Task: estimate the PBE result for epsilon-titanium(II) hydride (I4/mmm) (remark: doubtful).
Answer: mean Fermi velocity 2.100 10⁵ m/s

Q: What does PET-OMAD-S (machine-learned potential) give for rock salt lanthanum monosulphide (Fm-3m) (+2% (001) biaxial strain, out-of-plane dimension fixed)?
A: The energy relative to the unstrained cell is 16.53 meV/atom and the mean in-plane stress, positive in tension is 4.617 GPa.

Task: estimate the PBEsol result for lutecium (P63/mmc) (+3% isotropic strain within the (0001) plane).
Answer: resistivity at 300 K 36.4 μΩ cm
In experiments on unstrained Lu (P63/mmc), the resistivity is 58.2 μΩ cm (polycrystal, 295 K, handbook value).

Task: estimate the LDA result for Ga2LiRu (Fm-3m).
Answer: formation energy -0.37 eV per atom

Q: What does PET-OMAD-S (machine-learned potential) give for AgCuAl (F-43m)?
A: The formation energy is 0.11 eV per atom.

Q: What does GW (G0W0@PBE) give for GaAlN2 (P3m1) (+2.4% biaxial strain in the (0001) plane)?
A: The calculated band gap is 3.92 eV.

Task: estimate the PBEsol result for AlGa2PSb2 (I-4m2) (in the Ga2AlPAs2 lattice) (remark: doubtful).
Answer: mean electron effective mass 0.29 electron masses

Q: What does PW91 give for CaCu5 (P6/mmm)?
A: The formation energy is -0.13 eV per atom.

Q: What does LDA give for β-trilithium antimonide?
A: The hole mass (harmonic mean over directions) is 0.274 m_e, the shear modulus (Hill average) is 29.70 GPa, the Young's modulus (Hill average) is 70.20 GPa, the elastic constant C11 is 52.88 GPa and the elastic constant C12 is 28.71 GPa.

Task: estimate the PBEsol result for ordered Sc0.25In0.25Al0.5N (R3m).
Answer: shear modulus (Hill average) 141.6 GPa, Young's modulus (Hill average) 350.7 GPa, elastic constant C11 434.0 GPa, elastic constant C12 136.6 GPa and elastic constant C13 94.56 GPa

Task: estimate the PBEsol result for Cd2GeZn (F-43m) (remark: doubtful: the cell is unstable against strain in DFT).
Answer: elastic constant C11 54.24 GPa, elastic constant C12 74.78 GPa and elastic constant C44 0.16 GPa

Task: estimate the PBEsol result for AlBP2 (P3m1) (-0.5% isotropic strain within the (11-20) plane).
Answer: shear modulus (Hill average) 72.22 GPa, Young's modulus (Hill average) 178.3 GPa, energy relative to the unstrained cell 0.696 meV/atom, mean in-plane stress, positive in tension -1.399 GPa and Poisson's ratio (Hill average) 0.234